First-principles data

* antiperovskite Ca3BiN: r2SCAN volume 23.3 Å³/atom [experiment: volume 23.36 Å³/atom (diffraction)]
* monoclinic Pd3Te4 (C2/m): r2SCAN volume 23.6 Å³/atom